DFT results

Calculations on a two-dimensional crystal of Bi2InSbSe6 with DFT (PBEsol) (remark: doubtful) yield an EA of 4.77 eV.
With DFT (LDA), we obtain for rock-salt ScS in Fm-3m a C44 of 38.15 GPa, a Poisson's ratio (Voigt–Reuss–Hill average) of 0.272, a polycrystalline longitudinal elastic wave velocity vl of 7.286 km/s, a polycrystalline transverse sound velocity of 4.078 km/s and a θD from the mean sound velocity of 530.3 K.
With PBE+D4, we obtain for CuAgCl2 in P-4m2 a volume of 22.3 Å3/atom.
With MACE-MPA-0 (machine-learned potential), we obtain for Cu2NiSn in F-43m a lowest ω_opt(Γ) (< 0 if imaginary) of 127.6 cm-1.
With DFT (PBEsol), we obtain for LuTaO4 in I-4m2 a formation energy from the elements of -3.34 eV/atom.
Calculations on BaZnOSe in Pm (+3% biaxial strain in the (001) plane) with PET-MAD-S 1.6 (machine-learned potential) yield a volume of 22.9 Å3/atom.
Calculations on K2NiF4-type Ba2ZrO4 with DFT (PBEsol) (remark: doubtful: it includes the strain energy of another functional's geometry) yield a formation energy from the elements of -3.18 eV/atom.
Calculations on InScZnO4 in R3m ((11-20)-plane biaxial strain: +0.8%) with DFT (PBEsol) yield a cell parameter a of 3.414 Å, a unit cell dimension c of 26.64 Å, a crystallographic density Dx of 5.399 g cm⁻³, a mean nearest-neighbor separation of 2.034 Å, a smallest first-neighbour distance of oxygen of 1.962 Å and a maximum distance from O to its first-shell neighbors of 2.252 Å.
Calculations on SnZnO2 in P4mm with MACE-MPA-0+D3(BJ) (machine-learned potential) (remark: doubtful: the cell is unstable against strain in DFT) yield a C11 of 101.2 GPa, a C12 of 63.94 GPa, a C13 of 6.49 GPa, a C33 of 17.58 GPa and a C44 of -2.00 GPa.
With DFT (PBEsol), we obtain for AlCo3 in Pm-3m a N(E) within ~0.2 eV of EF of 1.612 states/eV per atom, an average band velocity magnitude at EF of 1.520 10⁵ m/s, a spin polarisation of the electronic states near the Fermi level of -83.36 % and a maximum spin magnetic moment on a single atom of 1.320 Bohr magnetons.
With revPBE, we obtain for a two-dimensional crystal of Hf3TaS3Se5 (both in-plane lattice constants changed by +0.5%) a calculated bandgap energy of 0.00 eV.
Calculations on In2PAs in P-4m2 (under +1.5% shear between [110] and [001]) with DFT (PBEsol) yield a mean nearest-neighbor separation of 2.571 Å, a smallest first-neighbour distance of arsenic of 2.614 Å and a maximum distance from As to its first-shell neighbors of 2.623 Å.
Calculations on In2GaSb3 in P3m1 with PBE+D3 yield a formation energy from the elements of -0.14 eV/atom.
With DFT (r2SCAN), we obtain for Hg6S2Se3Te in P3m1 (-2% biaxial strain in the (0001) plane) a strain perpendicular to the (0001) plane of 1.786 %.
With DFT (PBEsol), we obtain for MnCo3 in P4/mmm (+2% biaxial strain in the (001) plane) a magnetic moment per atom of 2.09 μB/atom. In experiments on unstrained Co0.75Mn0.25 (alloy, Fm-3m), the saturation moment per atom is 0.5 μB (magnetisation).
Calculations on SiC in P-6m2 with DFT (PBE) yield a volume of 9.2 Å3/atom. As measured, SiC (R3m) has a volume of 10.35 Å³/atom (diffraction).
With rev-vdW-DF2, we obtain for NbWS2Se2 in P-6m2 a N(E) within ~0.2 eV of EF of 0.477 states/eV per atom.
With GLLB-SC, we obtain for KSrCO3F in P-6m2 ((0001)-plane biaxial strain: -2%) (remark: doubtful) an orientationally averaged effective hole mass (harmonic average) of 2.768 m_e.
With DFT (PBE), we obtain for PtPdSi2 in Cc (+3% biaxial strain parallel to (010), zero out-of-plane strain) a calculated bandgap energy of 0.00 eV.
With DFT (PBE), we obtain for cubic perovskite CsCdF3 in Pm-3m ([110] axis strained uniaxially by +1%) a volume of 18.9 Å3/atom.
Calculations on Cu2CoSnS4 in C2 with PET-OMat-S (machine-learned potential) yield a volume of 19.8 Å3/atom. In the lab, Cu2CoSnS4 (I-42m) shows a volume of 19.63 Å³/atom (diffraction).
Calculations on HfSnGe2O8 in Cmm2 with mBJ yield an orientationally averaged effective hole mass (harmonic average) of 2.086 m_e.
With PBE+D3(BJ), we obtain for a sheet of BiSbTe3 (+3.2% biaxial strain in its plane) an elastic strain energy of 14.13 meV/atom and an average in-plane stress (tensile positive) of 2.099 N/m.
With HSE06@PBE, we obtain for Ga3AlB2N6 in Cm (P = 8 GPa) a calculated bandgap energy of 4.39 eV.